Computed values

- Mn2CoZn (space group P4mm, no. 99): HSEsol (remark: without LO-TO splitting) top optical phonon 256 cm⁻¹
- CsAuZrF6 (space group C2, no. 5), lattice fixed to that of CsInZrF6: BEEF-vdW theoretical smallest direct gap 1.908 eV
- CuSn4 (space group Ccce): GGA-PBEsol elastic Debye temperature 178.1 K
- K4IBrCl2F4 (space group Amm2, no. 38): HSE energy of formation -1.9 eV per atom
- SnSe2 (stannic selenide) (space group Fdd2, no. 43): DD-r²SCANH theoretical band gap 2.3 eV [measured: SnSe2 (1T layered hexagonal (trigonal), P-3m1): band gap = 1.0 eV (optical absorption)]
- Sc2AlC (space group P63/mmc): GGA-PBEsol density of states within about 0.2 eV of the Fermi level 0.648 states/eV per atom
- Mg3ZnSeTe3 (space group Cm, no. 8), -1.5% equibiaxial strain in (100): GGA-PBEsol (remark: without LO-TO splitting) top optical phonon 294 cm⁻¹
- In2Ga2AlN5 (space group R3m, no. 160): PET-OMat-S (machine-learned potential) shear modulus (Hill average) 80.86 GPa, Young's modulus (Hill average) 204.7 GPa, elastic constant C11 264.8 GPa, elastic constant C12 85.23 GPa, elastic constant C13 71.85 GPa, elastic constant C33 324.9 GPa
- PbB2O3F2 (space group P31m, no. 157): rVV10 energy of formation -2.5 eV per atom
- VMo (space group Fd-3m, no. 227): PBEsol+SOC volume 14 Å³ per atom
- NiPSe3 (nickel phosphorus triselenide) (space group C2/m, no. 12), +2.4% equibiaxial strain in (001): optB86b-vdW (remark: not the ground state) net moment 0.3 μB per atom
- Ga2Al3As4P (space group R3m): PET-OMat-S (machine-learned potential) shear modulus (Hill average) 41.01 GPa, Young's modulus (Hill average) 102.1 GPa, elastic constant C11 128.6 GPa, elastic constant C12 40.10 GPa, elastic constant C13 31.36 GPa, elastic constant C33 137.2 GPa
- C2BiO3 (space group C2/m, no. 12): LDA hole mass (harmonic mean over directions) 0.683 m_e
- Ti2Te (space group I4/mmm): r²SCAN density of states within about 0.2 eV of the Fermi level 0.685 states/eV per atom, mean Fermi velocity 4.105 10⁵ m/s, Drude plasma energy (mean over directions) 4.306 eV, Drude plasma energy (in the basal plane) 4.049 eV, Drude plasma energy (along c) 4.778 eV, resistivity times mean free path, ρλ (mean over directions) 12.02 10⁻¹⁶ Ω m²
- ScIn3AlN5 (space group R3m): HSE lattice constant a 3.421 Å, lattice constant c 42.11 Å, density 5.676 g/cm³, mean distance to the nearest neighbour 2.060 Å, shortest distance from Al to its first shell of neighbours 1.875 Å, longest distance from Al to its first shell of neighbours 2.050 Å
- Nb3IrRu2 (space group P4/mmm, no. 123): PET-OMat-S (machine-learned potential) bulk modulus 228 GPa
- CaH4O2BrCl (space group Cm, no. 8), lattice fixed to that of SrH4O2BrCl: GGA-PBEsol (remark: without LO-TO splitting) top optical phonon 3475 cm⁻¹
- Lu3O4Br (space group P4/mmm, no. 123): r²SCAN+D4 hole mass (harmonic mean over directions) 1.179 m_e
- Cu3PSe4 (copper selenophosphate) (space group P-43m, no. 215), +0.5% equibiaxial strain in (001): r²SCAN density of states within about 0.2 eV of the Fermi level 0.327 states/eV per atom, energy relative to the unstrained cell 0.251 meV/atom, mean in-plane stress, positive in tension 0.367 GPa
- HfTaRh2 (space group P-1, no. 2): MS0 energy of formation -0.7 eV per atom
- monoclinic hafnium(IV) oxide (space group P21/c, no. 14), ε_[100] = -2.4%, uniaxial: r²SCAN (remark: without LO-TO splitting) top optical phonon 789 cm⁻¹ [measured: unstrained HfO2 (P21/c): highest zone-centre phonon = 773 cm⁻¹ (Raman scattering)]
- NaCaLuH6 (space group P-6, no. 174): PET-OMat-S (machine-learned potential) volume 11 Å³ per atom
- Zn5Ag (space group P4/mmm), on the lattice of Au5Ag: LDA density of states within about 0.2 eV of the Fermi level 0.345 states/eV per atom
- SrMgZn2 (space group R3m): GGA-PBEsol lowest optical phonon at the zone centre (negative if imaginary) 81.50 cm⁻¹, resistivity from phonons at 300 K (in the basal plane) 14.48 μΩ cm, resistivity from phonons at 300 K (along c) 32.31 μΩ cm, electron-phonon coupling constant λ 0.436, electrons' mean free path at 300 K 8.243 nm
- hexagonal MnCoGe (space group P63/mmc, no. 194): WC net moment 1.1 μB per atom [measured: saturation moment per atom = 0.9 μB (Ni2In type)]
- MgHgC4N4S4 (space group I-4, no. 82): TM (remark: doubtful: it relaxed to a cell whose proportions differ from the given one's by over 8%) energy of formation -0.1 eV per atom
- CsO4I (space group I41/amd, no. 141): SevenNet-0+D3(BJ) (machine-learned potential) energy of formation -0.9 eV per atom
- Hf8Ga2SiGe (space group P422, no. 89): r²SCAN density 12.00 g/cm³, mean distance to the nearest neighbour 2.746 Å, lattice constant a 6.636 Å, lattice constant c 5.241 Å, mean distance from Si to its 10 nearest neighbours 2.772 Å, mean distance from Ge to its 10 nearest neighbours 2.807 Å
- ZnTe (zinc telluride) (space group F-43m, no. 216), ε_[001] = +1.2%, uniaxial: LDA theoretical smallest direct gap 1.304 eV [measured: unstrained ZnTe (F-43m): band gap = 2.39 eV (2 K)]
- TaRh (space group P4/mmm, no. 123): r²SCAN+rVV10 density of states within about 0.2 eV of the Fermi level 0.707 states/eV per atom, mean Fermi velocity 6.550 10⁵ m/s
- Ta3Mo5 (space group Im-3m, no. 229): GGA-PBEsol energy of formation -0.2 eV per atom
- ordered In0.25Al0.75As (space group P-43m, no. 215): HSE theoretical band gap 2.2 eV